Calculated properties

Mg2ZrTiO6 (R3, No. 146), 2 + 2 superlattice / PBEsol / atomic volume 10.8 Å^3/atom
TiO2 (I4_1/amd, No. 141) / PBEsol / atomic volume 24.2 Å^3/atom; vs measured: TiO2 (P42/mnm): volume = 10.38 Å³/atom (diffraction)
TiNbCo4 (F-43m, No. 216), 1 + 1 superlattice / HSE06 (remark: doubtful: it includes the strain energy of another functional's geometry) / ΔEf 0.02 eV per atom
PdAl2 (Fm-3m) / WC / atomic volume 17.2 Å^3/atom
Mn2Pd4SiGe (C2/m, No. 12), 2 + 2 superlattice / r2SCAN (remark: doubtful: it includes the strain energy of another functional's geometry) / ΔEf -0.52 eV per atom
IrPb2 (Fm-3m, No. 225) / r2SCAN / optical reflectivity at a wavelength of 589 nm 69.12 % / optical constant n at 589 nm 2.819 / imaginary part of the refractive index at 589 nm 4.683 / optical constant n at 193 nm 1.361 / imaginary part of the refractive index at 193 nm 2.168
UCo2Pt2Sn (Imm2, No. 44), 1 + 1 superlattice / LDA (remark: doubtful: it includes the strain energy of another functional's geometry) / ΔEf -0.32 eV per atom
Mo6RhGa (Pm-3) / PBEsol / density of states N(E) averaged over approximately EF ± 0.4 eV 0.892 states/eV per atom
Ge2SeTe, ultrathin sheet, two layers, turned 180°, Se over a deeper Ge / rev-vdW-DF2 / adhesion energy between the two layers 0.385 J m-2
WV2Re2Al (Pm, No. 6), 2 + 2 superlattice / MACE-MPA-0 (machine-learned potential) / atomic volume 14.9 Å^3/atom
CrFeCoRu (Pmm2, No. 25), 4 + 4 superlattice / PBEsol (remark: doubtful) / mean Co–neighbor distance (12 nearest neighbors) 2.511 Å
TiCo2Pt (P4/mmm, No. 123) / PET-OMat-S (machine-learned potential) / bulk modulus B0 187 GPa